At the HSE06@PBE level, BeSeTeZn [R3m] shows a calculated smallest direct gap of 2.329 eV.
At the PET-OMAD-S (machine-learned potential) level, C15 LaNi2 [Fd-3m] (remark: without LO-TO splitting) shows a top optical phonon of 231 cm-1.
At the GGA-PBEsol level, B6O [R-3m] shows a mean electron mass of 0.33 m_e.
Measurements on ClLi (Fm-3m) at ambient pressure find a volume of 17.00 Å³/atom (diffraction). According to GGA-PBEsol, rock salt ClLi (at p = 2.5 GPa) has a volume of 15.2 Å³/atom.
According to SevenNet-0 (machine-learned potential), NiAs-type CuSn [P63/mmc] (+2% uniaxial deformation along [0001], cell otherwise fixed) has an energy relative to the unstrained cell of 2.557 meV/atom and a uniaxial stress, positive in tension of 2.131 GPa.
At the LDA level, ordered CdTe0.5Se0.5 [Cm] shows an energy of formation of -0.44 eV/atom.
At the r²SCAN level, 3R-CaGe2 (remark: doubtful) shows a resistivity from phonons at 300 K (in the basal plane) of 68.49 μΩ cm, a resistivity from phonons at 300 K (along c) of 37.91 μΩ cm, an electron-phonon coupling constant λ of 0.130 and an electrons' mean free path at 300 K of 15.43 nm.
According to LDA, Ca3Cl3Sb [Pm-3m] has an energy of formation of -2.05 eV/atom.
At the HSE06@PBE level, AlBP2 [R3m] (+0.8% uniaxial strain parallel to [0001]) shows a calculated smallest direct gap of 2.381 eV.
According to CHGNet 0.3.0 (machine-learned potential), 3C-CSi (+3% uniaxial strain parallel to [111]) has an energy relative to the unstrained cell of 6.379 meV/atom and a uniaxial stress, positive in tension of 7.262 GPa.
In experiments on unstrained InP (cubic (-43m), F-43m), the band gap is 1.35 eV. At the GW (G0W0@LDA) level, ZB InP (-1.5% equibiaxial strain in (001)) shows a calculated band gap of 1.26 eV.
When Al3Ti (I4/mmm) is measured, the bulk modulus is 97 GPa (ultrasonic pulse echo). According to GGA-PBEsol, D022 Al3Ti [I4/mmm] has a bulk modulus of 112 GPa.
According to GGA-PBEsol, the tantalum vanadium boride TaV2B6 [R-3m] has a longitudinal speed of sound in a polycrystal of 8.855 km/s, a transverse speed of sound in a polycrystal of 5.454 km/s and an elastic Debye temperature of 887.8 K.
At the rSCAN level, intermetallic CsAu [Pm-3m] (ε_biax = +1% in the (001) plane, all other strains zero) shows a calculated smallest direct gap of 1.837 eV.
At the LDA (VWN) level, the magnesium scandium carbide MgSc2C2 [P-3m1] shows a calculated band gap of 0.00 eV.
Experimentally, KI (Fm-3m) has a volume of 43.78 Å³/atom (diffraction). At the LDA level, KI [Fm-3m] shows a volume of 39.5 Å³/atom.